PBEsol run on Co2IrSi6 (space group P-3m1) finished: calculated band gap = 0.00 eV
PBE0 run on trigonal magnesium germanium nitride (space group P3m1, #156), -1.5% isotropic strain within the (0001) plane finished: calculated band gap = 2.24 eV [measured: MgGeN2 (Pna21): band gap = 4.28 eV (film, optical transmittance)]
HSE06@PBE run on rhombohedral cadmium hafnate (space group R32, #155) finished: calculated band gap = 3.76 eV
PBE0 run on tetragonal Pb2HfTiO6 (space group P4/mmm, #123) finished: calculated band gap = 3.56 eV
r2SCAN run on rhombohedral yttrium scandate (space group R-3c, #167), at the lattice parameters of BiScO3 finished: calculated band gap = 4.20 eV [measured: YScO3 (phase not stated): band gap = 5.8 eV (film, co-sputtered on Ge)]
PBEsol run on trigonal AlInGa2O6 (space group P-3m1, #164) finished: calculated band gap = 2.15 eV
GW (G0W0@PBE) run on trigonal TiSnS2Se2 (space group P3m1, #156), at the lattice parameters of HfSnS2Se2 finished: calculated band gap = 1.00 eV
mBJ run on LaLu5Al2O12 (space group Cm) finished: calculated band gap = 5.36 eV
GW (G0W0@PBE) run on defect chalcopyrite mercury gallium selenide finished: calculated band gap = 1.78 eV [measured: band gap = 1.95 eV (defect chalcopyrite, 298 K)]
mBJ run on monoclinic Ge2SiN4 (space group Cc, #9), pressurized to 4 GPa finished: calculated band gap = 3.86 eV
HSE06 run on cubic tungsten hexachloride (space group Im-3m, #229), +1% isotropic strain within the (001) plane finished: calculated band gap = 2.60 eV
LDA run on rhombohedral arsenic(III) iodide (space group R-3, #148), +2% axial strain in the [1-100] direction finished: calculated band gap = 2.02 eV [measured: unstrained AsI3 (R-3): band gap = 2.08 eV (293 K, indirect, optical absorption)]